Calculated properties

## CuGaCl4 [I-4], -2% biaxial strain in the (001) plane
r2SCAN results
ε(0): 5

## argutite (germanium oxide), uniaxial strain ε = -2% along [110]
PBEsol results
ε(0): 13
lab value: unstrained GeO2 (P42/mnm): static permittivity = 14.5 (single crystal, in the basal plane, infrared reflectance)